First-principles data

Q: What does HSE give for chalcopyrite GaCuSe2?
A: The calculated minimum direct energy gap is 1.36 eV.
Measurements on it find a band gap of 1.68 eV (chalcopyrite, 300 K).

Task: estimate the r²SCAN result for Mo4Y2O15 (space group P2_1/c).
Answer: formation energy from the elements -2.6 eV atom⁻¹

Q: What does PBE+D3 give for layered perovskite Sr2RuO4 (space group I4/mmm)?
A: The Ru spin moment is 0.00 Bohr magnetons.

Q: What does HSEsol give for NaCaB5O6(OH)6·5H2O (space group P-1)?
A: The calculated electronic band gap is 7.1 eV.

Task: estimate the G0W0 and the Wannier-Mott model, for the lowest exciton, which may be dark or indirect result for La10OSe14 (space group I4_1/acd) (r2SCAN+rVV10 optimized structure) (remark: with the binding by the Wannier–Mott model).
Answer: calculated Eg (optical) 2.67 eV

Q: What does r2SCAN+D4 give for SnGaKSe4 (space group I222)?
A: The a-axis length is 6.440 Å, the lattice parameter b is 8.205 Å and the cell parameter along the c axis is 8.202 Å.

Q: What does SCAN give for scheelite-type BaMoO4 (space group I41/a)?
A: The formation energy from the elements is -2.8 eV atom⁻¹.
Experiment gives it a formation enthalpy of -1507.5 kJ/mol (298 K).

Task: estimate the rev-vdW-DF2 result for Hg3Bi2S2Cl8 (space group C2/m).
Answer: a-axis length 13.077 Å, lattice parameter b 7.450 Å, cell parameter along the c axis 9.338 Å and crystallographic angle β 117.29 deg
As measured, it has a = 12.938, b = 7.383, c = 9.261 Å (on the paper's own axes).

Q: What does optB86b-vdW give for ErPt2 (space group Fd-3m)?
A: The formation energy from the elements is -1.1 eV atom⁻¹.
As measured, it has a formation enthalpy of -323.3 kJ/mol, or -1.117 eV/atom (powder, direct synthesis calorimetry).

Task: estimate the AFQMC result for orthorhombic GeS (space group Pnma) (on the r2SCAN+rVV10 structure).
Answer: atomisation energy per atom 3.78 eV atom⁻¹
As measured, GeS (Pnma) has a cohesive energy of 715 kJ/mol (heats of formation).

Task: estimate the MS2 result for rock-salt NiO (remark: without LO-TO splitting).
Answer: highest Γ-point phonon frequency 384 1/cm
As measured, it has a highest zone-centre phonon of 399 cm⁻¹ (at room temperature, by infrared reflectivity, on a single crystal).

Q: What does optB86b-vdW give for orthorhombic CoP?
A: The bulk elastic modulus is 201 GPa.